Calculated properties

1. trigonal SrGaAs (P3m1, trigonal): DFT-PBEsol (remark: doubtful) relative permittivity εr (electronic contribution, averaged over directions) 19.25, orientation-averaged phonon thermal conductivity at 300 K 5.527 W/mK, lattice contribution to the thermal conductivity normal to the c axis at 300 K 5.932 W/mK, κL along the c axis at 300 K 4.718 W/mK, directionally averaged lattice thermal conductivity at 300 K without isotope scattering 5.546 W/mK, long-wavelength index of refraction (isotropic average) 4.388
2. tetragonal Mg₂Ni (I4/mcm, tetragonal): DFT-r2SCAN volume 16.8 Å³/atom; vs measured: Mg2Ni (P6222): volume = 17.25 Å³/atom (diffraction)
3. LaYGa2Zn2 (P-3m1): DFT-PBEsol volume 20.9 Å³/atom
4. tetragonal Al₄AsS₃ (I4/mmm, tetragonal), +3.6% uniaxial strain along [001], other dimensions held: DFT-HSE06 density of states within about 0.2 eV of the Fermi energy 0.293 states/eV per atom, total energy per atom referenced to zero strain 9.141 meV atom⁻¹, σ (uniaxial, tension positive) 4.189 GPa
5. orthorhombic RbNa₂H₃ (Immm, orthorhombic), +1.5% uniaxial strain along [001]: DFT (LDA) total energy per atom referenced to zero strain 0.216 meV atom⁻¹, σ (uniaxial, tension positive) 0.531 GPa
6. rhombohedral Mn₃Fe₅ (R32, rhombohedral): MEAM (force field) VRH shear modulus G 68.79 GPa, polycrystalline Young's modulus (Hill) 179.1 GPa, highest Γ-point phonon frequency of the simulation cell 292.9 cm^-1, Hill-averaged Poisson ratio 0.301, polycrystalline longitudinal sound velocity 5.665 km s⁻¹, transverse sound velocity vt of the polycrystalline aggregate 3.020 km s⁻¹
7. Cu2CdPbS2Se2 (Fmm2), on the lattice of Cu2CdVS2Se2: DFT-PBEsol density of states within about 0.2 eV of the Fermi energy 0.141 states/eV per atom
8. SbInS3 (P21/m): MGGAC electron band mass 0.37 m_e